DFT results

## BiMnO₃ (Pm3̄m)
r²SCAN+rVV10 results
spin polarisation near the Fermi level: 39.92 %
largest spin moment on one atom: 3.608 μB
energy relative to the R3m structure: 111.0 meV/atom
measured: BiMnO3 (monoclinic perovskite, C2): ordered moment = 3.2 μB (for Mn, 20 K, neutron powder diffraction)

## HfTi3N4Cl4 (Cmm2)
LDA results
computed smallest direct gap: 0.741 eV

## Pb₂ScNbO₆ (Amm2), +1% uniaxial strain along [100]
PBEsol results
lattice constant a: 8.113 Å
lattice constant b: 5.776 Å
lattice constant c: 5.875 Å
density: 7.821 g/cm³
mean distance to the nearest neighbour: 2.032 Å
shortest distance from Nb to its first shell of neighbours: 1.865 Å

## In₆AlBN₈ (P4̄2m)
LDA results
remark: doubtful: the gap is so narrow that the bands may be inverted
hole mass (harmonic mean over directions): 1.124 m_e

## Al₅N₃P₂ (R3̄m)
PET-OMat-S (machine-learned potential) results
remark: without LO-TO splitting
highest zone-center phonon frequency: 601 cm-1

## Cu₃NbS₄ (P4̄3m), on the lattice of Cu3VS4
HSE06 results
computed smallest direct gap: 3.114 eV

## ZnGeCl₆ (R3̄)
MACE-MPA-0 (machine-learned potential) results
shear modulus (Hill average): 10.17 GPa
Young's modulus (Hill average): 26.03 GPa
elastic constant C11: 27.03 GPa
elastic constant C12: 7.59 GPa
elastic constant C13: 17.58 GPa
elastic constant C33: 59.86 GPa

## Bi₂SSeTe, 2D slab, -0.75% biaxial strain in its plane
HSE03 results
remark: doubtful
electron affinity: 4.45 eV

## Cd2SnSe2Te (P3m1), at 6 GPa
r2SCAN results
density of states within about 0.2 eV of the Fermi level: 0.120 states/eV per atom

## LiAsO₃ (R3̄c), +1.5% biaxial strain in the (0001) plane, other dimensions held
PBEsol results
energy relative to the unstrained cell: 1.696 meV/atom
mean in-plane stress, positive in tension: 2.096 GPa

## β-SnS (Cmcm)
PBEsol results
lattice constant a: 4.039 Å
lattice constant b: 11.30 Å
lattice constant c: 4.036 Å
density: 5.435 g/cm³
mean distance to the nearest neighbour: 2.589 Å
shortest distance from Sn to another atom: 2.589 Å
measured: SnS (Pnma): density = 5.08 g/cm³ (288 to 298 K)

## Ge₅Si (P3m1), -2% biaxial strain in the (0001) plane
GFN1-xTB (tight binding) results
remark: without LO-TO splitting
highest zone-center phonon frequency: 340 cm-1

## BaCu3O4 (Cmmm), +1% biaxial strain in the (001) plane
PET-OMat-S (machine-learned potential) results
volume: 15.7 Å³/atom
measured: unstrained BaCu3O4 (Cmmm): volume = 14.97 Å³/atom (diffraction)

## BaTi2HfO6 (P4/mmm)
optB88-vdW results
remark: doubtful: it includes the strain energy of another functional's geometry
formation energy: -3.21 eV/atom

## Mg₇Zr (Fm3̄m)
MACE-MPA-0 (machine-learned potential) results
lowest optical phonon at the zone centre (negative if imaginary): 82.66 cm⁻¹

## Mn₃NiN (Pm3̄m), -1.5% uniaxial strain along [001]
PBE results
net magnetic moment: 1.45 μB/atom